According to r²SCAN+rVV10, Cs3ZnBr5 (I4/mcm) has a calculated minimum direct band gap of 4.38 eV.

According to HSEsol, tetragonal magnesium gallium selenide (I-4, tetragonal) has a calculated minimum direct band gap of 2.92 eV, a volumetric mass density of 4.58 g/cc and an E_hull (compound itself excluded from the hull) of -10 meV atom⁻¹. Experimentally, it has a band gap of 2.96 eV (defect chalcopyrite-like, tetragonal, powder, 300 K, UV-Vis-NIR diffuse reflectance).

According to HSE06 hybrid DFT, rhombohedral K2V(BO3)2 (R-3m, rhombohedral) has a calculated minimum direct band gap of 2.96 eV.

At the HSEsol level, hexagonal CsCdSb (P-6m2, hexagonal) shows a calculated minimum direct band gap of 0.77 eV and a volumetric mass density of 5.18 g/cc.

At the HSE06 hybrid DFT level, high tridymite (silicon dioxide) shows a calculated minimum direct band gap of 7.16 eV, a volumetric mass density of 1.97 g/cc and an E_hull (compound itself excluded from the hull) of 11 meV atom⁻¹. As measured, SiO2 (P63/mmc) has a density of 2.25 g/cm³ (β-tridymite). As measured, SiO2 (P42/mnm) has an optical gap of 8.75 eV (single crystal, 290 K, optical absorption threshold).

At the HSE06 hybrid DFT level, rhombohedral AlMoO3 (R-3, rhombohedral) shows a calculated minimum direct band gap of 3.00 eV and a volumetric mass density of 5.81 g/cc.

At the HSE06 hybrid DFT level, trigonal V3TeBr7 (P3m1, trigonal) shows a calculated minimum direct band gap of 1.38 eV.

According to HSE06 hybrid DFT, monoclinic Lu3TaO4N2 (P21, monoclinic) has a calculated minimum direct band gap of 4.34 eV and a volumetric mass density of 10.51 g/cc.